PbSnO3 (P4/mbm) by r2SCAN meta-GGA -> V/N 14 Å³ per atom [expt.: PbSnO3 (Fd-3m): volume = 15.39 Å³/atom (diffraction)]
BaSrAgBi (F-43m), +2% (111) biaxial strain, out-of-plane dimension fixed by r2SCAN meta-GGA -> computed Eg (direct) 0.676 eV